Calculated properties

1. HfTaCd in P4/nmm, No. 129: MACE-MPA-0 (machine-learned potential) (remark: doubtful: it relaxed to a cell whose proportions differ from the given one's by over 8%) bulk modulus 87 GPa
2. KNaCu2Se2 in P-3m1, No. 164, -3% biaxial strain parallel to (0001): PET-OMAD-S+D3(BJ) (machine-learned potential) V/N 19.3 Å³ per atom
3. Rh7Sn in Fm-3m, No. 225: DFT (PBEsol) V/N 14.1 Å³ per atom
4. VCr2 in I4/mmm: r2SCAN meta-GGA calculated VBM–CBM gap 0.00 eV
5. NbRh2 in Cmmm: r2SCAN meta-GGA (remark: without LO-TO splitting) ω_max(Γ) 239 cm-1
6. Ta2NbW3C3 in P3m1: r2SCAN meta-GGA formation energy -0.39 eV/atom
7. CuGeSb in P2_13, No. 198: DFT-LDA (remark: doubtful) near-Fermi-level density of states (DOS, window half-width ≈ 0.4 eV) 0.448 states/eV per atom
8. rocksaline MgMoN2, +2% [0001] uniaxial strain, lateral dimensions fixed: DFT (PBEsol) lowest zone-center optical phonon frequency (negative if imaginary) 114.0 cm-1, mean clamped-ion dielectric constant 11.41, directionally averaged long-wavelength refractive index 3.378
9. cubic perovskite BaMoO3 in Pm-3m, No. 221: PBEsol+U lowest zone-center optical phonon frequency (negative if imaginary) 137.2 cm-1
10. SbSO in I4/mmm, No. 139, uniaxial [110] strain of +1%: r²SCAN+D3(BJ)-ATM+SOC near-Fermi-level density of states (DOS, window half-width ≈ 0.2 eV) 0.072 states/eV per atom, ΔE vs. the undeformed cell 1.065 meV atom⁻¹, longitudinal stress in uniaxial tension (+) or compression (−) 1.996 GPa
11. PdPtAu2Cu2In2 in C222, No. 21: PET-MAD-S 1.6 (machine-learned potential) bulk modulus 128 GPa
12. BaZn2Si2 in I4/mmm, No. 139: SevenNet-l3i5 (machine-learned potential) V/N 21.0 Å³ per atom
13. CaB2ZrS3O3 in P1, No. 1: r2SCAN meta-GGA (remark: doubtful) hole effective mass m_h* harmonically averaged over directions 1.259 m0
14. Ti3Au in P4/mmm, No. 123, +2% biaxial strain parallel to (001): BEEF-vdW (remark: without LO-TO splitting) ω_max(Γ) 291 cm-1
15. Pd4Ni in I4/mmm, No. 139, uniaxial [110] strain of +2%: MEAM (force field) lowest zone-center optical phonon frequency (negative if imaginary) 79.05 cm-1
16. Mg2CdHgS2Se2 in Pmm2, No. 25: PET-MAD-S 1.6 (machine-learned potential) V/N 25.9 Å³ per atom
17. CdHgS2 in I-42d, No. 122: r2SCAN meta-GGA maximum zone-centre phonon frequency ω_max of the modelled cell 281.9 cm-1
18. CsLi2TaS4 in I-42m: PET-MAD-S 1.6 (machine-learned potential) elastic stiffness c44 6.54 GPa, maximum zone-centre phonon frequency ω_max of the modelled cell 427.4 cm-1, VRH Poisson's ratio 0.339, polycrystalline longitudinal elastic wave velocity v_l 3.275 km s⁻¹, speed of sound (shear waves, polycrystal) 1.615 km s⁻¹, θ_D from the mean sound velocity 181.2 K
19. BC8 Si, at 2 GPa: DFT (PBEsol) (remark: without LO-TO splitting) ω_max(Γ) 482 cm-1; vs measured: Si (diamond cubic, Fd-3m) at ambient pressure: highest zone-centre phonon 520 cm⁻¹ (single crystal, micro-Raman)
20. KNaCdTe2 in I-4m2, No. 119: r2SCAN meta-GGA electron band mass 0.18 m0
21. KAlS2 in I-4m2, No. 119: DFT-LDA calculated E_g^dir 2.656 eV
22. CdMg3O4 in P-4m2: GW (G0W0@r²SCAN) calculated VBM–CBM gap 3.68 eV
23. LaInTe2 in R3m, -1% uniaxial strain along [11-20]: PET-MAD-S 1.6 (machine-learned potential) V/N 38.2 Å³ per atom
24. Cu2HgSiSeTe3 in Cm, No. 8: r2SCAN meta-GGA calculated VBM–CBM gap 0.15 eV
25. HgGeSb2 in R-3m: r2SCAN meta-GGA (remark: without LO-TO splitting) ω_max(Γ) 135 cm-1
26. theta-Al2Cu in I4/mcm: r2SCAN meta-GGA near-Fermi-level density of states (DOS, window half-width ≈ 0.4 eV) 0.319 states/eV per atom
27. Mg2PbGeAs4 in I-4, No. 82: PBEsol+D3(BJ) calculated E_g^dir 0.256 eV
28. Mn3WB8 in Fmmm, No. 69: r2SCAN meta-GGA ρ 7.136 g/cc, mean nearest-neighbour distance 1.937 Å, a 6.036 Å, b lattice parameter 6.465 Å, lattice parameter c 10.38 Å, avg. distance from Mn to its 12 NNs 2.371 Å
29. Bi4Se3STe2 in Pm, No. 6: rVV10 formation energy -0.31 eV/atom
30. ScGaAl2N4 in P-42m, -4.5% uniaxial strain along [001]: MACE-MPA-0 (machine-learned potential) ΔE vs. the undeformed cell 10.32 meV atom⁻¹, longitudinal stress in uniaxial tension (+) or compression (−) -5.458 GPa
31. MnCoZn4 in P4/mmm, -3% uniaxial strain along [100]: r2SCAN meta-GGA net spin moment 0.91 μB/atom
32. rock salt BaSe in Fm-3m, No. 225: TPSSh calculated VBM–CBM gap 2.67 eV; vs measured: band gap 3.6 eV